{"compound": "LaNiO3", "space_group": "R-3c", "observed": "a = 5.452, c = 13.157 Å (rhombohedral perovskite), density 7.219 g/cm³ (rhombohedral)", "method": "PBEsol", "a [Å]": 5.412, "unit cell dimension c [Å]": 12.94, "crystallographic density Dx [g/cc]": 7.457, "average nearest-neighbor distance [Å]": 2.021}
{"compound": "MnCoPtAl", "space_group": "F-43m", "method": "r2SCAN", "a [Å]": 5.959, "crystallographic density Dx [g/cc]": 10.54, "average nearest-neighbor distance [Å]": 2.580}
{"compound": "CaIn2S3O", "space_group": "Cm", "method": "r2SCAN", "a [Å]": 13.14, "cell parameter along the b axis [Å]": 3.779, "unit cell dimension c [Å]": 6.218, "crystallographic density Dx [g/cc]": 4.270, "average nearest-neighbor distance [Å]": 2.385, "conventional unit cell angle β [°]": 105.8}
{"compound": "Cs2RbRhF6", "space_group": "R-3", "method": "PBEsol", "a [Å]": 6.523, "unit cell dimension c [Å]": 15.83, "crystallographic density Dx [g/cc]": 4.854, "average nearest-neighbor distance [Å]": 2.278}
{"compound": "ordered AlAs0.2Sb0.8", "space_group": "I-4, no. 82", "method": "r2SCAN", "a [Å]": 9.610, "unit cell dimension c [Å]": 6.081, "crystallographic density Dx [g/cc]": 4.121, "average nearest-neighbor distance [Å]": 2.576, "shortest Sb–neighbor distance in the first coordination shell [Å]": 2.664, "longest Sb–X distance (X = first-shell neighbor) [Å]": 2.678}
{"compound": "enargite AsCu3S4", "system": "(100)-plane biaxial strain: -0.5%", "observed": "AsCu3S4 (Pmn21): a = 7.413, b = 6.44, c = 6.158 Å (diffraction, on the paper's own axes); unstrained AsCu3S4 (enargite, Pmn21): density 4.4 g/cm³ (mineral, specific gravity)", "method": "r2SCAN", "a [Å]": 7.404, "cell parameter along the b axis [Å]": 6.375, "unit cell dimension c [Å]": 6.096, "crystallographic density Dx [g/cc]": 4.545, "average nearest-neighbor distance [Å]": 2.252, "shortest S–neighbor distance in the first coordination shell [Å]": 2.233}
{"compound": "Cd2Sn2As2BiSb", "space_group": "C2", "system": "+2.4% uniaxial strain along [100]", "method": "r2SCAN", "a [Å]": 14.55, "cell parameter along the b axis [Å]": 6.227, "unit cell dimension c [Å]": 6.446, "crystallographic density Dx [g/cc]": 6.030, "average nearest-neighbor distance [Å]": 2.717, "shortest Bi–neighbor distance in the first coordination shell [Å]": 2.894}
{"compound": "Fe2GaV intermetallic", "space_group": "Fm-3m, no. 225", "observed": "a = 5.776 Å (L2_1)", "method": "r2SCAN", "a [Å]": 5.663, "crystallographic density Dx [g/cc]": 8.498, "average nearest-neighbor distance [Å]": 2.452, "shortest Ga–neighbor distance in the first coordination shell [Å]": 2.452, "longest Ga–X distance (X = first-shell neighbor) [Å]": 2.452}
{"compound": "S2SeTeZn4", "space_group": "Pm, no. 6", "method": "r2SCAN", "a [Å]": 6.537, "cell parameter along the b axis [Å]": 3.987, "unit cell dimension c [Å]": 6.893, "crystallographic density Dx [g/cc]": 4.919, "average nearest-neighbor distance [Å]": 2.390, "conventional unit cell angle β [°]": 90.06}
{"compound": "rubidium scandium oxide RbScO2", "space_group": "P6_3/mmc, no. 194", "observed": "a = 3.251, c = 12.786 Å (diffraction)", "method": "r2SCAN", "a [Å]": 3.250, "unit cell dimension c [Å]": 12.79, "crystallographic density Dx [g/cc]": 4.612, "average nearest-neighbor distance [Å]": 2.330, "shortest O–neighbor distance in the first coordination shell [Å]": 2.162, "longest O–X distance (X = first-shell neighbor) [Å]": 2.162}
{"compound": "magnesium metasilicate (MgSiO3)", "space_group": "C2/m, no. 12", "system": "(001)-plane biaxial strain: +2.4%", "observed": "unstrained MgSiO3 (enstatite, Pbca): density 3190 kg/m³", "method": "r2SCAN", "a [Å]": 12.80, "cell parameter along the b axis [Å]": 2.961, "unit cell dimension c [Å]": 5.546, "crystallographic density Dx [g/cc]": 3.225, "average nearest-neighbor distance [Å]": 1.704, "shortest O–neighbor distance in the first coordination shell [Å]": 1.595}
{"compound": "Ca3OSi", "space_group": "Imma, no. 74", "system": "-1.2% uniaxial deformation along [010]", "observed": "Ca3OSi (Imma): a = 6.67, b = 9.43, c = 6.67 Å (powder X-ray diffraction, on the paper's own axes)", "method": "r2SCAN", "a [Å]": 6.648, "cell parameter along the b axis [Å]": 9.275, "unit cell dimension c [Å]": 6.676, "crystallographic density Dx [g/cc]": 2.652, "average nearest-neighbor distance [Å]": 2.495, "shortest Ca–neighbor distance in the first coordination shell [Å]": 2.332}
{"compound": "indium(III) antimonide (InSb)", "system": "2 GPa", "observed": "InSb (F-43m) at ambient pressure: a = 6.474 Å, density 5.775 g/cm³ (298 K)", "method": "r2SCAN", "a [Å]": 6.466, "crystallographic density Dx [g/cc]": 5.812, "average nearest-neighbor distance [Å]": 2.800, "shortest In–neighbor distance in the first coordination shell [Å]": 2.800, "longest In–X distance (X = first-shell neighbor) [Å]": 2.800, "volume change [%]": -4.151}
{"compound": "AsIn4NP2", "space_group": "R3m, no. 160", "system": "8 GPa", "method": "r2SCAN", "a [Å]": 3.920, "unit cell dimension c [Å]": 39.06, "crystallographic density Dx [g/cc]": 5.849, "average nearest-neighbor distance [Å]": 2.361, "shortest In–neighbor distance in the first coordination shell [Å]": 2.136, "longest In–X distance (X = first-shell neighbor) [Å]": 2.555}
{"compound": "Li3NbS3Te", "space_group": "R3m, no. 160", "system": "(0001)-plane biaxial strain: +1%", "method": "r2SCAN", "a [Å]": 9.118, "unit cell dimension c [Å]": 9.935, "crystallographic density Dx [g/cc]": 2.351, "average nearest-neighbor distance [Å]": 2.390, "shortest Te–neighbor distance in the first coordination shell [Å]": 2.618, "longest Te–X distance (X = first-shell neighbor) [Å]": 2.927}
{"compound": "Sc2IrPd intermetallic", "space_group": "Cmmm, no. 65", "method": "r2SCAN", "a [Å]": 4.499, "cell parameter along the b axis [Å]": 4.502, "unit cell dimension c [Å]": 6.795, "crystallographic density Dx [g/cc]": 9.375, "average nearest-neighbor distance [Å]": 2.804, "average distance between Pd and its 14 nearest neighbours [Å]": 3.023}